Simulation summary

Task: estimate the SCAN+rVV10 result for a neutral silver antisite on the aluminum site in orthorhombic AlAg2BaSe4 (I222, no. 23) (32-atom host supercell).
Answer: density of states within about 0.4 eV of the Fermi energy 0.391 states/eV per atom

Task: estimate the r2SCAN result for orthorhombic TiTe(100) (Pnma, no. 62) (10.1 Å slab).
Answer: surface formation energy 1.4 J m⁻²

Task: estimate the r2SCAN+D3(BJ) result for an isolated sheet of monoclinic Hf3S2Se3Te (Cm, no. 8) (number of layers: 1).
Answer: conduction band minimum below the vacuum level 4.8 eV

Task: estimate the HSE06 result for Mg substituting for Cu (site 5 of 5) in Pt4NiCu11 (Fmmm) (1 in 22).
Answer: substitutional energy -1.2 eV

Task: estimate the vdW-DF3-opt1 result for substitutional niobium in diamond cubic Sn (3.12% Nb doping).
Answer: density of states within about 0.4 eV of the Fermi energy 0.276 states/eV per atom

Task: estimate the optPBE-vdW result for YNiGe2 (Cmcm) (remark: doubtful: it includes the strain energy of another functional's geometry).
Answer: formation enthalpy -0.7 eV/atom

Task: estimate the PBEsol result for monoclinic In4Au5Co (Cm, no. 8).
Answer: density of states within about 0.2 eV of the Fermi energy 0.456 states/eV per atom

Task: estimate the HSE06 result for monoclinic Mo5W2Nb5 (C2/m, no. 12).
Answer: density of states within about 0.4 eV of the Fermi energy 0.504 states/eV per atom

Q: What does r2SCAN give for P substituting for N (4-fold site) in Ta4N5 (I4/m) (1 in 20)?
A: The substitutional energy is 3.5 eV.

Task: estimate the HISS result for triclinic ordered Hf0.375Zr0.625N (P-1, no. 2).
Answer: density of states within about 0.4 eV of the Fermi energy 0.253 states/eV per atom

Task: estimate the HSE06 result for Mg2SiO4 (P-3m1).
Answer: calculated widest band gap in the vicinity of the Fermi level 6.662 eV and calculated energy gap between occupied and unoccupied states 6.662 eV
When Mg2SiO4 (Pnma) is measured, the optical gap is 8.4 eV (optical absorption and reflectivity).

Q: What does r2SCAN give for a slab cut parallel to the (100) plane of PtCoSr2O6 (≈8 Å thick, O → S substitution at the outermost O sites)?
A: The density of states within about 0.2 eV of the Fermi energy is 0.254 states/eV per atom, the spin polarisation near the Fermi level is -6.68 % and the highest spin moment of any atom is 2.596 μ_B.

Q: What does r2SCAN give for monoclinic Nb2Ta4Si2C7P (Pm, no. 6) (near configuration)?
A: The shortest P–P distance is 3.256 Å.

Q: What does r2SCAN give for CsZnI3 (C2/m)?
A: The cell volume per atom is 45 Å³ per atom.

Q: What does WC give for mercury incorporated on the gallium sublattice (next to 8 Ga and 4 La) in tetragonal Ga6ScLa (P4/mmm, no. 123) (1 in every 24 substituted)?
A: The density of states within about 0.4 eV of the Fermi energy is 0.462 states/eV per atom.

Q: What does r2SCAN give for sulfur incorporated on the nitrogen sublattice (site 4 of 5) in trigonal V2Nb4CN5 (P3m1, no. 156) (1 in every 20 substituted)?
A: The lattice parameter a is 2.951 Å, the c is 16.35 Å, the average distance from the dopant site to its 7 nearest neighbors is 2.354 Å and the relative change in mean atomic volume is 2.107 %.